Relaxed structures from a DFT study of GaSb (F-43m) with Be on 3.12% of the Ga sites (5.5×10²⁰ cm⁻³); periodic array of neutral dopants, at the undoped r2SCAN+rVV10 lattice

They can include metastable forms, forms that only their symmetry keeps from distorting, and reference structures, such as a clean host or a free molecule. Many lattices were held, and may come from another functional.

A doped cell (1 Be, 31 Ga and 32 Sb atoms), relaxed in r2SCAN on the undoped crystal's lattice:
64
Lattice="12.2093 0 0 0 12.2093 0 0 0 12.2093" pbc="T T T"
Ga 3.011 3.015 0.024
Ga 9.193 9.197 0.025
Sb 1.426 1.429 1.425
Sb 10.78 10.783 1.425
Sb 7.64 1.525 1.523
Sb 4.565 4.568 1.518
Sb 10.683 4.568 1.523
Sb 1.522 7.643 1.523
Sb 7.64 7.644 1.518
Sb 4.565 10.686 1.522
Ga 3.012 0.03 3.011
Ga 0.026 3.015 3.012
Ga 6.103 3.049 3.046
Ga 3.046 6.105 3.046
Ga 9.16 6.106 3.046
Ga 6.103 9.163 3.046
Ga 12.179 9.197 3.012
Ga 9.194 12.182 3.012
Sb 4.565 1.521 4.565
Sb 10.683 1.525 4.564
Sb 1.518 4.568 4.565
Sb 7.63 4.579 4.575
Sb 4.575 7.634 4.575
Sb 10.687 7.644 4.565
Sb 1.522 10.686 4.565
Sb 7.641 10.69 4.565
Ga 6.103 0.001 6.103
Ga 12.207 0.001 6.103
Ga 3.046 3.048 6.103
Ga 9.16 3.049 6.102
Ga 6.102 6.106 6.103
Ga 12.208 6.106 6.102
Ga 3.046 9.163 6.103
Ga 9.159 9.163 6.103
Sb 1.522 1.526 7.641
Sb 7.64 1.522 7.64
Sb 4.575 4.578 7.631
Sb 10.687 4.568 7.64
Sb 1.518 7.644 7.64
Sb 7.63 7.633 7.631
Sb 4.565 10.691 7.641
Sb 10.682 10.687 7.641
Ga 9.193 0.031 9.194
Ga 6.102 3.049 9.16
Ga 12.178 3.015 9.194
Ga 3.045 6.106 9.159
Ga 9.16 6.105 9.16
Ga 0.024 9.197 9.194
Ga 6.102 9.163 9.16
Ga 3.011 12.183 9.194
Sb 4.564 1.525 10.683
Sb 1.522 4.568 10.682
Sb 7.64 4.568 10.688
Sb 4.565 7.643 10.688
Sb 10.683 7.644 10.684
Sb 7.64 10.687 10.683
Sb 10.78 1.428 10.781
Sb 1.425 10.783 10.78
Be 0 0.001 12.207
Ga 6.102 0.001 12.208
Ga 9.194 3.014 12.181
Ga 6.102 6.106 12.208
Ga 12.208 6.106 12.207
Ga 3.011 9.196 12.179
